Zr2Si (dizirconium silicide) (P4/nmm, #129) by DFT-HSE06 => volume 19.5 Å3/atom [experiment: Zr2Si (I4/mcm): volume = 19.39 Å³/atom (diffraction)]
MnTi2 (I4/mmm, #139) by AM05 (remark: doubtful: it includes the strain energy of another functional's geometry) => ΔE_f -0.17 eV/atom
AgCuO3 (C2, #5), m/n superlattice, m = 1, n = 1 by MACE-MPA-0+D3(BJ) (machine-learned potential) => bulk modulus B_0 80 GPa
Pt2Ni3Co3 (Pmmn, #59), m/n superlattice, m = 2, n = 2 by DFT-r2SCAN => ΔE_f -0.10 eV/atom
RuWCo2 (Pmm2), 1 + 1 superlattice by DFT-PBEsol => mean nearest-neighbour (NN) distance of tungsten for a coordination number of 12 2.596 angstrom
Nb2SiB (P6_3/mmc, #194) by MACE-MPA-0 (machine-learned potential) => bulk modulus B_0 139 GPa
ScCo2Ga2 (I4/mmm) by PET-OMat-S (machine-learned potential) => volume 15.3 Å3/atom
ZnCa3 (P4/mmm, #123) by DFT-PBEsol => average DOS within approximately ±0.4 eV of the Fermi level 0.932 states/eV per atom